First-principles data

* CrPtTe2 in P-3m1, (11-20) surface, 6.2 Å film: DFT-PBEsol magnetization M 0.8 μB/atom
* In2TeSe in R3m, sheet, 1 layer: DFT (LDA) (remark: doubtful) electron affinity 4.8 eV
* fluorite-type PtAl2 in Fm-3m, (111) surface, 10.2 Å film: DFT-PBEsol E$_{surf}$ 1.3 J m-2
* InGaZnO4 in R3m, (11-20) surface, 5.0 Å film: DFT (LDA) IP 6.2 eV
* WSSe in P-3m1, neutral W vacancy, 24-atom cell, from the pure elements: DFT-PBE (remark: doubtful: it includes the strain energy of another functional's geometry) formation energy E$_f$ 5.0 eV
* r-BN in R3m, sheet, 4 layers: rVV10 calculated energy gap 4.0 eV; vs lab value: BN (R3m): optical gap 6.15 eV (film, 1 layer, 4 K, deep-UV reflectance contrast)
* trigonal GeSi$_3$C$_3$Sn in P3m1, gallium on the germanium site (Ga$_{Ge}$), 1 in every 4 substituted: DFT-PBE (remark: doubtful) average DOS within approximately ±0.4 eV of the Fermi level 0.137 states/eV per atom
* hexagonal RuBr$_3$ in P6$_3$/mcm, neutral ruthenium vacancy defect (Vac$_{Ru}$), 24-atom supercell at +1.2% equibiaxial strain parallel to (0001), Br-rich growth conditions: PET-OMat-S (machine-learned potential) (remark: doubtful: it includes the strain energy of another functional's geometry) formation energy E$_f$ -0.4 eV
* rhombohedral In$_2$CS in R3m: DFT-PBE isotropic shear modulus μ (Hill approximation) 27.99 GPa, VRH-averaged elastic modulus E 73.18 GPa, elastic tensor component C$_{11}$ 123.4 GPa, elastic tensor component C$_{12}$ 53.91 GPa, elastic tensor component C$_{13}$ 28.30 GPa, elastic tensor component C$_{33}$ 107.7 GPa
* wurtzite SiGe, bismuth on the germanium site (Bi$_{Ge}$), 1 in every 18 substituted: DFT-r2SCAN substitution energy 1.8 eV
* In5GaTe3Se3 in Cm, sheet, 2 layers: PBE0@PBE (remark: doubtful) IP 5.9 eV
* orthorhombic WTa(100) surface in Cmmm, 8.1 Å thick layer: DFT-r2SCAN calculated energy gap 0.0 eV